Calculated properties

## K2BeF4 (potassium fluoroberyllate) (Pnma)
DFT (PBEsol) results
total magnetic moment per atom: 0.00 μB/atom

## Zn2Hf4N3 (P-3m1)
r2SCAN meta-GGA results
total magnetic moment per atom: 0.00 μB/atom

## FePd (iron palladium) (C2/m)
r2SCAN meta-GGA results
total magnetic moment per atom: 1.71 μB/atom
lab value: Fe0.5Pd0.5 (alloy, Fm-3m): saturation moment per atom = 1.586 μB

## RbNb4O10 (P-1)
r2SCAN meta-GGA results
remark: the magnetic order is undecided
total magnetic moment per atom: 0.06 μB/atom

## Ni2MnIn (Fm-3m)
r2SCAN meta-GGA results
total magnetic moment per atom: 1.24 μB/atom
lab value: saturation moment per atom = 1.1 μB (powder, ground-state spontaneous magnetisation)

## PtIr6Sb6Te4S6 (P1)
r²SCAN+rVV10 results
total magnetic moment per atom: 0.00 μB/atom

## Cs2BaHf2O6 (I4/mmm)
r2SCAN meta-GGA results
total magnetic moment per atom: 0.00 μB/atom

## NaAs4S6Br (C2/m)
HSE06+D3 results
total magnetic moment per atom: 0.00 μB/atom

## AgIn(CO3)2 (R-3)
HSE06 hybrid DFT results
total magnetic moment per atom: 0.00 μB/atom

## NdZnAsO (R-3m)
HSE06 hybrid DFT results
remark: 4f moments left out
total magnetic moment per atom: 0.00 μB/atom

## Y7AlW8O32 (Fmmm)
r²SCAN+U results
remark: the magnetic order is undecided
total magnetic moment per atom: 0.08 μB/atom

## Tc3Co (Pmmn)
r2SCAN meta-GGA results
remark: the magnetic order is undecided
total magnetic moment per atom: 0.35 μB/atom

## Li2MgZn5In10Te4Se18 (C2)
r²SCAN+rVV10 results
total magnetic moment per atom: 0.00 μB/atom

## Ac3GaN4 (Pnma)
r²SCAN+rVV10 results
total magnetic moment per atom: 0.00 μB/atom

## Pt2In2Al (P-3m1)
r2SCAN meta-GGA results
total magnetic moment per atom: 0.00 μB/atom

## Li2MgZrO4 (Imm2)
r2SCAN meta-GGA results
total magnetic moment per atom: 0.00 μB/atom

## KCaV3O9 (P-6c2)
r2SCAN meta-GGA results
total magnetic moment per atom: 0.00 μB/atom

## ilmenite nickel titanium oxide
r2SCAN meta-GGA results
total magnetic moment per atom: 0.00 μB/atom
lab value: saturation moment per atom = 0.446 μB (in a saturating field, 1.5 K, pulsed-field magnetisation)

## ZnReSiO2N2 (Cm)
DFT (PBEsol) results
total magnetic moment per atom: 0.00 μB/atom

## CoNi5 (P4/mmm)
r2SCAN meta-GGA results
total magnetic moment per atom: 0.91 μB/atom

## Nb4RuPt3 (I4/mmm)
r2SCAN meta-GGA results
total magnetic moment per atom: 0.00 μB/atom

## Zr2SnN4 (Fd-3m)
r²SCAN+rVV10 results
total magnetic moment per atom: 0.00 μB/atom

## MgNbAl2 (P4/mmm)
DFT (PBEsol) results
total magnetic moment per atom: 0.00 μB/atom

## TaNbC (Pca2_1)
r2SCAN meta-GGA results
total magnetic moment per atom: 0.00 μB/atom